Compound, Space group, Case, Functional, Remark, Result, experiment
ordered Sn0.25Si0.75, P3m1, -, DFT (PBE), -, lowest optical phonon at the zone centre (negative if imaginary) 67.47 cm⁻¹, -
Sc2AgCuCl8, P-4, ε_biax = +1.5% in the (110) plane, DFT (PBEsol), -, calculated band gap 2.2 eV, -
Nb2O5, I4/mmm, -, AM05, -, volume 19 Å³ per atom, Nb2O5 (C2/c): volume = 11.91 Å³/atom (diffraction)
Au2In6Sn, P-3m1, "P-3m1-type order, 33% pairs of dissimilar atoms", LAK, doubtful, density of states within about 0.4 eV of the Fermi level 0.305 states/eV per atom, -
HfZr2TiO8, I-42m, -, DFT (PBEsol), -, calculated smallest direct gap 3.543 eV, -
HfSiO4, Cmmm, "(100) biaxial strain, ε∥ = +2.4%, ε⊥ = 0", DFT (PBE), -, calculated smallest direct gap 1.819 eV, -
TaP, I4_1md, in the unit cell of TaAs, DFT (PBE), -, bulk modulus 126 GPa, unstrained TaP (I41md): bulk modulus = 225 GPa (synchrotron XRD in a diamond anvil cell)
ScAlO3, R32, -, DFT (PBEsol), doubtful, hole mass (harmonic mean over directions) 1.742 m_e, -
BeZnO2, P3m1, -, DFT (PBE), -, lattice constant a 2.981 Å; lattice constant c 15.00 Å; density 4.593 g/cm³; mean distance to the nearest neighbour 1.762 Å, -
CoPtSi2, Pmc2_1, ε_biax = +0.75% in the (001) plane, DFT (PBEsol), -, "density of states within about 0.2 eV of the Fermi level 0.211 states/eV per atom; energy relative to the unstrained cell 1.269 meV/atom; mean in-plane stress, positive in tension 2.357 GPa", -
CrSi2-type TaGe2, -, ε_biax = +1.5% in the (0001) plane, DFT (PBEsol), -, volume 16 Å³ per atom, unstrained TaGe2 (P6222): volume = 15.79 Å³/atom (diffraction)
MoTiTe4, P4/mmm, ε_biax = -0.75% in the (001) plane, DFT (PBEsol), -, net magnetic moment 0.4 μB per atom, -